DFT results

crystal & symmetry & case & experimental value & theory & remark & result \\
\hline
Sn₃Ge₅ & P3m1 & - & - & r2SCAN & - & volume 27.4 Å³ per atom \\
In₄NSb₃ & P4̄m2 & - & - & PBEsol & - & volume 28.7 Å³ per atom \\
Cu₅Ni & C2/m & ε_biax = -1.5% in the (001) plane & - & PET-OMat-S (machine-learned potential) & - & volume 11.3 Å³ per atom \\
HfSc₂O₅ & Cmc2₁ & - & - & PBEsol & - & electron effective mass 1.69 m_e \\
AuAlSSe & P3m1 & - & - & HSE06 & - & theoretical band-gap energy 0.00 eV \\
Ge₃Si₃N₈ & Pm & ε_biax = +1.6% in the (010) plane & - & HSE06@PBE & - & theoretical direct gap Eg,dir 4.516 eV \\
Ti₄H₅ & P4̄2m & ε_biax = +1.5% in the (001) plane & - & PBE & - & theoretical band-gap energy 0.00 eV \\
silica (SiO₂) & C2/c & - & volume = 17.22 Å³/atom (diffraction) & r2SCAN & - & volume 14.5 Å³ per atom \\
tetragonal zirconium dioxide & - & ε_biax = +2% in the (001) plane & ZrO2 (tetragonal, P42/nmc): refractive index = 2.05 (film, visible region, approximate); unstrained ZrO2 (baddeleyite, P21/c): size of the birefringence = 0.07 (single crystal, at 589 nm); unstrained ZrO2 (tetragonal, P42/nmc): electronic permittivity = 4.9 (orientation average) & PBE & - & wavenumber of the lowest-lying optical phonon at the Brillouin zone centre (negative if imaginary) -27.53 cm-1; mean high-frequency relative permittivity 5.534; polarization-averaged long-wavelength refractive index 2.352; optical birefringence (extraordinary minus ordinary) -0.207 \\
ZnCd₂STe₂ & P3m1 & - & - & HSEsol & - & theoretical direct gap Eg,dir 0.610 eV \\
Sn₂Hg₃Pt₃ & Pm & - & - & PBE & - & DOS near EF (about ±0.2 eV) 0.337 states/eV per atom \\
PbBaO₂ & P4/mmm & - & - & PBE & - & wavenumber of the lowest-lying optical phonon at the Brillouin zone centre (negative if imaginary) -235.8 cm-1 \\
Zr2TiSnS8 & C2/m & - & - & PET-MAD-S 1.6 (machine-learned potential) & - & enthalpy of formation -1.39 eV atom⁻¹ \\
Al₉PdRhEu & P6̄m2 & - & - & PBEsol & - & D_calc 4.555 g/cm³; mean distance to the closest neighbouring atom 2.580 Å; lattice parameter a 8.092 Å; lattice constant c 3.884 Å; average nearest-neighbor distance at the 3-coordinate Rh site 2.325 Å \\
Al₆IrTiMo & P2 & at 7.5 GPa & - & PBE & - & volume 14.6 Å³ per atom \\
MoWSe₄ & - & two-dimensional crystal & - & PW91 & doubtful: the gap is so narrow that the bands may be crossed or inverted & theoretical direct gap Eg,dir 0.091 eV \\